We ran PET-OMat-S (machine-learned potential) on Ti2VIr2CoAl2 in I222 and found that its cell volume per atom is 14.1 Å^3/atom.
When GeHf₂ in I4/mcm, tetragonal (+3% [110] uniaxial strain, lateral dimensions fixed) is calculated with r²SCAN+D3(BJ)+SOC (remark: doubtful), the E_strain is 13.45 meV per atom.
We ran LDA on TiMn2Ga5 in I4/mmm and found that its density of electronic states g(E) within roughly 0.2 eV on either side of the Fermi level is 0.433 states/eV per atom, its spin polarization near E_F is -6.80 % and its maximum local spin moment is 2.362 μB.
We ran PET-MAD-S 1.6 (machine-learned potential) on AgO₆Sr₂W in C2/m, monoclinic and found that its min. optical phonon freq. at Γ (imag. as negative) is 69.82 cm^-1.
When Ag₃CuS₈Si₂Zn₂ in P1, triclinic (-1% strain applied along the [010] axis) is calculated with MACE-MPA-0+D3(BJ) (machine-learned potential), the E_strain is 0.316 meV per atom and the uniaxial normal stress (compression negative) is -0.509 GPa.
When NbS₈WZr₂ in P3m1, trigonal (pressurized to 1.5 GPa) is calculated with r²SCAN+D3(BJ), the dilatation ΔV/V is -3.341 %.
When FePdNi3 in Cmcm is calculated with PET-OMat-S (machine-learned potential), the G_H is 80.55 GPa, the aggregate Young's modulus Y (VRH) is 209.3 GPa, the ν_VRH is 0.299, the speed of sound (longitudinal, polycrystalline) is 5.468 km s⁻¹, the transverse elastic wave velocity in the polycrystal is 2.927 km s⁻¹ and the Debye temperature from elastic constants is 425.7 K.
When Bi₂OS₂ in P4/nmm, tetragonal (pressurized to 2 GPa) is calculated with DD-r²SCANH, the calculated minimum direct energy gap is 1.252 eV. Experiment gives Bi2OS2 (P4/nmm) an optical gap of 0.99 eV (from a Tauc plot that assumes a direct transition, at an unstated temperature, by diffuse reflectance, on a powder).
When Bi₂CuNaO₂S₂ in P4̄m2, tetragonal is calculated with r²SCAN+D3(BJ) (remark: doubtful: two programs disagree under rev-vdW-DF2), the electron effective mass is 0.35 m0.
When GeHgNa₂S₄ in I4̄2m, tetragonal is calculated with PBEsol, the bulk modulus K is 39 GPa.
We ran HSE06 on Ag₃InO₈P₂ in C2/m, monoclinic and found that its calculated minimum direct energy gap is 3.342 eV and its harmonic average of the effective mass of holes over crystal directions is 2.442 m0.
We ran mBEEF on CuPd₂Ta in P4/mmm, tetragonal (cell parameters taken from TaAu₂Cu) and found that its density of electronic states g(E) within roughly 0.2 eV on either side of the Fermi level is 0.553 states/eV per atom and its Fermi velocity averaged over the Fermi surface is 4.773 10⁵ m/s.